First-principles data

tetragonal Fr2HgF4 in I4/mmm, tetragonal by r2SCAN → shear modulus 10.5 GPa, Young's modulus E 28.5 GPa, lateral contraction ratio ν 0.35, mass density 7.37 g/cc, bulk modulus of elasticity 31.8 GPa, universal anisotropy index (5G_V/G_R + K_V/K_R − 6) 0.88
cubic La4Pd12Sn in Im-3m, cubic by r2SCAN → shear modulus 19.1 GPa, Young's modulus E 54.3 GPa, lateral contraction ratio ν 0.42, mass density 9.85 g/cc, bulk modulus of elasticity 119 GPa, universal anisotropy index (5G_V/G_R + K_V/K_R − 6) 0.10
SrCaZn2F8 in I-4 by r2SCAN → shear modulus 20.3 GPa, Young's modulus E 55.8 GPa, lateral contraction ratio ν 0.37, mass density 4.21 g/cc, bulk modulus of elasticity 71.6 GPa, universal anisotropy index (5G_V/G_R + K_V/K_R − 6) 2.3
Mg4Ir2GeSi in P-6m2 by r2SCAN → shear modulus 70.6 GPa, Young's modulus E 176 GPa, lateral contraction ratio ν 0.24, mass density 7.14 g/cc, bulk modulus of elasticity 107 GPa, universal anisotropy index (5G_V/G_R + K_V/K_R − 6) 0.29
rhombohedral SnSb2Te4 in R-3m, rhombohedral by r2SCAN+rVV10 → shear modulus 22.7 GPa, Young's modulus E 55.4 GPa, lateral contraction ratio ν 0.22, mass density 6.37 g/cc, bulk modulus of elasticity 31.0 GPa, universal anisotropy index (5G_V/G_R + K_V/K_R − 6) 1.8; vs measured: density 6.493 g/cm³ (trigonal, calculated from lattice parameters), bulk modulus 31.6 GPa (300 K, high-pressure powder XRD)
LaMgGa2Al2 in P-3m1 by r2SCAN → shear modulus 33.5 GPa, Young's modulus E 86.4 GPa, lateral contraction ratio ν 0.29, mass density 4.78 g/cc, bulk modulus of elasticity 68.3 GPa, universal anisotropy index (5G_V/G_R + K_V/K_R − 6) 2.5
orthorhombic MgMn3Se4 in Pmn21, orthorhombic by r2SCAN+rVV10 → shear modulus 14.1 GPa, Young's modulus E 39.0 GPa, lateral contraction ratio ν 0.38, mass density 4.18 g/cc, bulk modulus of elasticity 53.6 GPa, universal anisotropy index (5G_V/G_R + K_V/K_R − 6) 0.09
tetragonal NaAgSe in P4/nmm, tetragonal by r2SCAN → shear modulus 18.9 GPa, Young's modulus E 49.1 GPa, lateral contraction ratio ν 0.30, mass density 5.36 g/cc, bulk modulus of elasticity 40.2 GPa, universal anisotropy index (5G_V/G_R + K_V/K_R − 6) 0.19
Cu3(PO4)2·H2O in C2/c by r2SCAN → shear modulus 44.8 GPa, Young's modulus E 118 GPa, lateral contraction ratio ν 0.31, mass density 4.07 g/cc, bulk modulus of elasticity 95.3 GPa, universal anisotropy index (5G_V/G_R + K_V/K_R − 6) 1.1
tetragonal LaMg4Pd2 in P42/mnm, tetragonal by r2SCAN → shear modulus 24.8 GPa, Young's modulus E 65.6 GPa, lateral contraction ratio ν 0.32, mass density 4.99 g/cc, bulk modulus of elasticity 62.4 GPa, universal anisotropy index (5G_V/G_R + K_V/K_R − 6) 0.33
tetragonal Ba2AuTe2F2 in P-4m2, tetragonal by r2SCAN+rVV10 → shear modulus 20.9 GPa, Young's modulus E 55.0 GPa, lateral contraction ratio ν 0.32, mass density 6.95 g/cc, bulk modulus of elasticity 47.3 GPa, universal anisotropy index (5G_V/G_R + K_V/K_R − 6) 1.4
tetragonal TaNb2Zn in P4mm, tetragonal by r2SCAN → shear modulus 51.8 GPa, Young's modulus E 141 GPa, lateral contraction ratio ν 0.36, mass density 10.6 g/cc, bulk modulus of elasticity 168 GPa, universal anisotropy index (5G_V/G_R + K_V/K_R − 6) 0.65